Calculated properties

r²SCAN run on TiTaVO7 (P213) finished: formation energy = -2.94 eV per atom
r²SCAN run on Ru3RhSi4 (Im-3m) finished: net magnetic moment = 0.00 μB per atom
HSE run on La3ThW6O24 (P1) finished: net magnetic moment = 0.03 μB per atom
HSE06 with spin-orbit coupling where it matters, averaged at 300 K, over all directions run on rock-salt CaS (Fm-3m), carriers: holes finished: mean hole mass in HSE06 = 0.85 mₑ
r2SCAN+rVV10 run on SrSn2As2 (R-3m) finished: density = 5.73 g/cm³, energy above competing phases = -30 meV/atom, cohesive energy = 3.65 eV/atom, states at Fermi level = 0.02 per eV per atom
r²SCAN run on HoMoO4Cl (C2/m), (31-1) surface finished: surface energy = 0.48 J/m²
r²SCAN run on magnesiochromite (MgCr2O4) finished: shear modulus = 75 GPa, Young's modulus = 198 GPa
HSE run on In6W4Se17 (P312) finished: calculated band gap = 0.00 eV
r2SCAN+rVV10 run on (CO2)(TeF6) (P2/m), (021) face finished: surface energy = 0.12 J/m²
r²SCAN run on Ti9Ta3Sn3C8As3 (Pm) finished: formation energy = -0.80 eV per atom
r²SCAN run on NaMnW2O8 (P-1) finished: calculated band gap = 1.30 eV
band alignment in G0W0 (on r2SCAN's bands) run on Ca3TeO6 (P21/c), (101) face (remark: about 1.8 eV more on a face of like energy) finished: ionisation energy by G0W0 at the most stable face = 6.42 eV, electron affinity by G0W0 at the most stable face = -0.05 eV
r2SCAN+rVV10 run on RbHoCdSe3 (Cmcm) finished: elongation of the equilibrium shape = 1.04, flatness of the equilibrium shape = 1.5, share of the equilibrium shape on its main form of face = 29 %, mean surface energy of the equilibrium shape = 0.49 J/m², formation energy of a 5 nm particle = -1.460 eV per atom, sphericity of the equilibrium shape = 0.90
r2SCAN+rVV10 run on Sr7Zn5Si5 (P-6m2) finished: bulk modulus = 42 GPa
GGA-PBEsol run on cubic BaSnO3 finished: shear modulus = 97 GPa, Young's modulus = 239 GPa [measured: shear modulus 99.9 GPa (polycrystal, 95% dense, ultrasonic pulse-echo), Young's modulus 244 GPa (powder, ultrasonic pulse-echo)]
r²SCAN run on GaHf3N2 (P63/mmc), (10-10) surface finished: work function = 3.31 eV
r2SCAN+rVV10 run on KVO2(SO4)·3H2O (P21) finished: formation energy = -1.60 eV per atom
r²SCAN run on Ni2Ir5Au2 (P-3m1) finished: density = 19.06 g/cm³, energy above competing phases = 72 meV/atom, cohesive energy = 5.69 eV/atom, states at Fermi level = 0.81 per eV per atom
r²SCAN run on CdTa2O6 (P42/mnm) finished: formation energy = -2.73 eV per atom
r²SCAN run on Zn3N2 (R-3m) finished: shear modulus = 35 GPa, Young's modulus = 96 GPa
r²SCAN run on YAgSb2 (P4/nmm) finished: net magnetic moment = 0.00 μB per atom
r²SCAN run on MgZn4O5 (I-4) finished: bulk modulus = 144 GPa
r²SCAN run on Mo7Se8 (P-1) finished: density = 6.83 g/cm³, energy above competing phases = 54 meV/atom, cohesive energy = 4.52 eV/atom, states at Fermi level = 0.36 per eV per atom
r2SCAN+rVV10 run on Tl2WO6 (P2/c) finished: calculated band gap = 1.53 eV
GGA-PBEsol run on MgSc2O4 (Fd-3m), (100) surface finished: surface energy = 1.19 J/m²
r2SCAN, against HSE06's band edges run on Li4Ca2Cu6As4S13 (I-42m), Ni at the Cu position finished: defect's donor level, below the conduction-band bottom = 1.73 eV, defect's acceptor level, above the valence-band top = 1.70 eV, defect's deepest level, from the nearer band edge = 0.63 eV, peak energy of the acceptor's emission = 1.27 eV, defect's classical barrier to capture = 0.94 eV
r2SCAN+rVV10 run on Ba2SnTe4 (P21) finished: net magnetic moment = 0.00 μB per atom
r2SCAN+rVV10 run on Sr5Ir4As4Br2F4 (I4/mmm) finished: formation energy = -2.13 eV per atom
HSE run on LiBaB3O6 (C2221) finished: calculated least direct gap = 5.82 eV
r2SCAN+rVV10 run on Ba2Si2P (Fmmm) finished: volume = 30.1 Å³ per atom
HSE run on Lu11Y11Ag2O36 (P1) finished: calculated band gap = 1.84 eV
r2SCAN+rVV10 run on CsK2Sc9Te12 (C2/m) finished: formation energy = -1.38 eV per atom